First-principles data

CaIr2Ge2 (I4/mmm, no. 139); r²SCAN+rVV10; atomic volume: 17.7 Å³/atom
beta-lithium orthophosphate, gap: HSE06, wavelength: 589, thickness: 500; an independent-particle absorption spectrum (r²SCAN, shifted to HSE06's gap); theoretical absorption onset offset E_onset − Eg: 0.76 eV; polarization-dependent absorption edge shift: 0.09 eV; α at λ = 589 nm: 0.00 per μm; theoretical maximum solar cell efficiency for a film 500 nm thick: 0.0 %; real part of the complex refractive index at 589 nm: 1.57; double refraction for 589 nm light: 0.003 [experimental value: refractive index 1.557 (at 589 nm, middle principal value, optical mineralogy)]
GaN (gallium mononitride), vanadium substituting for gallium; the study of a defect (r²SCAN, against HSE06's band edges); defect formation enthalpy at mid-gap EF under the growth conditions most favourable to the defect: 0.97 eV
HfAu2Zn(1 1 1) surface (Fm-3m, no. 225); r²SCAN+rVV10; specific surface energy: 1.55 J m-2
TaCu26 (Fm-3m); r²SCAN; atomic volume: 11.7 Å³/atom
ScAu2In (Fm-3m, no. 225); GGA-PBEsol; shear modulus: 27 GPa; modulus of elasticity in tension: 75 GPa
CeMg2Ga2 (P4/mmm), (101) surface; r²SCAN; specific surface energy: 1.17 J m-2
Sc2Au(0 1 0) surface (Pnma, no. 62); r²SCAN; specific surface energy: 1.51 J m-2